Calculated properties

We ran HISS on a neutral vacant Se site (site 1 of 4) in Mn$_{3}$Se$_{4}$Te$_{2}$ [P3m1, No. 156] (36 atoms per supercell) and found that its maximum local spin moment is 4.212 μ_B. We ran HSE06 on Sc$_{5}$AuCu$_{4}$ (110) [P4/mmm, No. 123] (9.2-Å-thick slab) and found that its mean density of states in a window of roughly ±0.2 eV centred on E$_{F}$ is 0.676 states/eV per atom. We ran vdW-DF-cx on the (110) surface of Heusler Co2MnGa [Fm-3m] (8.0 Å film) (remark: doubtful: it includes the strain energy of another functional's geometry) and found that its specific surface energy is 2.7 J/m2. When YScIn$_{2}$N$_{4}$ (110) [P4mm, No. 99] (9.4-Å-thick slab) is calculated with r2SCAN, the electron affinity (EA) is 2.9 eV. When Cd substituting for Ag (site 1 of 4) in Ag5Al7 [Pm] (1 in 10) is calculated with HSE06, the substitutional energy is 0.5 eV. We ran HSE06 on CoPd$_{2}$ (001) [I4/mmm, No. 139] (22.2-Å-thick slab) and found that its magnetic moment per atom is 0.9 μB/atom. We ran r2SCAN on the (010) surface of Ba3SnCl2 [Immm] (9.9 Å film) and found that its specific surface energy is 0.3 J/m2. We ran HSE06 on the (11-20) surface of LuTeH [P-6m2] (5.8 Å film) and found that its film thickness measured between the outermost atomic centers is 4.541 Å and its minimum interatomic distance is 2.052 Å. We ran PBEsol+DMFT on a neutral vacant Mn site in MnTi$_{2}$O$_{4}$ [I4$_{1}$/amd, No. 141] (28 atoms per supercell) and found that its maximum dynamically screened moment of a d shell in the paramagnetic state is 4.779 μ_B and its maximum equal-time d-shell moment is 4.803 μ_B. We ran r2SCAN+rVV10 on CsTaAs$_{2}$O$_{8}$ [C2/m, No. 12] and found that its atomic volume is 17 Å^3/atom. When TaSn$_{2}$ (100) [Fddd, No. 70] (7.0-Å-thick slab) is calculated with r2SCAN, the mean density of states in a window of roughly ±0.2 eV centred on E$_{F}$ is 0.600 states/eV per atom. When Nb$_{3}$Se$_{2}$ [I4/mmm, No. 139] is calculated with MS-B86bl, the mean density of states in a window of roughly ±0.4 eV centred on E$_{F}$ is 0.509 states/eV per atom. We ran PBEsol on neutral vanadium on the Al site in V$_{2}$CoAl [I4/mmm, No. 139] (32 atoms per supercell) and found that its mean density of states in a window of roughly ±0.4 eV centred on E$_{F}$ is 0.948 states/eV per atom, its spin polarization P close to the Fermi level is 0.51 % and its maximum local spin moment is 0.373 μ_B. When Co$_{2}$Ru$_{4}$Ge$_{2}$Si [Amm2, No. 38] is calculated with PBEsol, the atomic volume is 13 Å^3/atom. When the (11-20) surface of Cd3HgZnS5 [R3m] (8.1 Å film) is calculated with Stillinger-Weber (force field), the specific surface energy is 0.9 J/m2. We ran r2SCAN on a neutral vacant Ge site (site 1 of 2) in La$_{8}$Ge$_{5}$As [I-4, No. 82] (28-atom supercell, referenced to the pure elements) and found that its E$_{form}$ is 3.0 eV. We ran rev-vdW-DF2 on Ta$_{5}$Nb$_{4}$Pd (101) [P4/mmm, No. 123] (12.8-Å-thick slab) and found that its work function Φ is 3.8 eV. When RbNa$_{2}$H$_{3}$ [Immm, No. 71] is calculated with PBEsol, the E$_{f}$ is -0.2 eV/atom. We ran r2SCAN on the (0001) surface of VSn2 [P6422] (9.7 Å film) (remark: doubtful) and found that its specific surface energy is 0.6 J/m2. We ran HSE06 on a (110)-oriented surface of Cu$_{2}$GeS$_{3}$ (copper germanium sulphide) [Cmc2$_{1}$, No. 36] (11.1-Å-thick slab) and found that its electron affinity (EA) is 3.9 eV. When Nb$_{4}$Mo (110) [I4/m, No. 87] (5.1-Å-thick slab) is calculated with HSE12, the mean density of states in a window of roughly ±0.2 eV centred on E$_{F}$ is 0.908 states/eV per atom. We ran PBEsol on AgAl5Se8 [P-42m] and found that its atomic volume is 24 Å^3/atom. We ran HSE06 on La$_{3}$IrNi$_{2}$Zn$_{3}$ (10-10) [P-62m, No. 189] (6.2-Å-thick slab) and found that its calculated energy gap is 0.0 eV. When a neutral vacant Te site in AuCu$_{2}$GaTe$_{4}$ [I-42m, No. 121] (32-atom supercell, referenced to the pure elements) is calculated with HSE06 (remark: doubtful: it includes the strain energy of another functional's geometry), the E$_{form}$ is 1.1 eV. We ran PET-OMat-S (machine-learned potential) on La$_{5}$Ag$_{4}$ [C2/m, No. 12] and found that its K$_{0}$ is 40 GPa. When Rb$_{2}$PuCl$_{6}$ (10-10) [P-3m1, No. 164] (18.8-Å-thick slab) is calculated with HSE06, the E$_{vac}$ − E$_{VBM}$ is 7.1 eV. When Li2TeS3 [P21/c] is calculated with SG4 (remark: doubtful: it includes the strain energy of another functional's geometry), the E$_{f}$ is -0.7 eV/atom. We ran r2SCAN on a substitutional W impurity at the In site in AgInSe$_{2}$ (AISe) [R-3m, No. 166] (substituted fraction x = 1/7) and found that its substitutional energy is 2.4 eV. When CdHg$_{4}$S$_{5}$ [I-4, No. 82] is calculated with r2SCAN, the atomic volume is 26 Å^3/atom. When Cu2ZrS3 [C2/m] is calculated with r2SCAN, the S–neighbour distance averaged over the 3 closest atoms is 2.387 Å. When Zr$_{2}$TaRh (110) [P4/mmm, No. 123] (9.3-Å-thick slab) is calculated with r2SCAN+rVV10, the work function Φ is 4.1 eV. When Lu2O3 [R-3c] is calculated with PBEsol, the atomic volume is 13 Å^3/atom. As measured, Lu2O3 (I213) has a volume of 14.02 Å³/atom (diffraction).